Simulation summary

Formula	Space group	System	Functional	Remark	VBM depth below vacuum [eV]	observed
Hf1 Se4 Zr1	No. 119	(100) slab, 10.5 Å film	PBE	-	5.74	-
monoclinic aluminum niobate	-	(100) slab, 17.5 Å film	r2SCAN+SOC	-	7.95	-
Al1 In1 Sb2	No. 160	(11$\bar{2}$0) slab, 9.1 Å film	PBE0@PBE	-	5.36	-
orthorhombic tantalum(V) nitride	-	(001) slab, 5.1 Å film	PBEsol	-	5.20	Ta3N5 (orthorhombic, Cmcm): ionisation energy 6.2 eV (nanostructure, UPS)
potassium yttrium tetrafluoride	No. 166	(11$\bar{2}$0) slab, 5.9 Å film	rev-vdW-DF2	-	8.05	-
wurtzite boron phosphide	No. 186	(10$\bar{1}$0) slab, 8.3 Å film	HSE06	-	5.58	-
CdO	-	(001) film, about 7 Å thick, with Mg for the outermost Cd	PBEsol	-	4.80	-
GeBi2Te4	R-3m	sheet, 1 layer	PW91	-	5.23	-
CuYOS	R3m	(11-20) surface, 9.5 Å film	HSEsol	-	4.88	-
hexagonal gallium telluride	-	freestanding sheet, 2 layers	r2SCAN+D3(BJ)	-	5.14	GaTe (C2/m): ionisation energy 4.95 eV
Si3 Sn1	No. 10	(100) slab, 5.7 Å film, hydrogen-capped	LDA	-	4.99	-
Ga2TeSe	P63mc	sheet, 3 layers	optB88-vdW	doubtful	4.73	-
Al1 Ga1 O3	No. 161	(11$\bar{2}$0) slab, 4.9 Å film	PBE	-	6.78	-
rhombohedral Bi2Se3	R-3m	sheet, 1 layer	optB88-vdW	-	6.18	-
rhombohedral lithium niobate	No. 161	(11$\bar{2}$0) slab, 7.8 Å film	HSE06@PBE	-	8.36	-
Ge1 Si2	No. 44	(100) slab, 7.8 Å film, hydrogen-capped	HSE06@PBE	-	4.99	-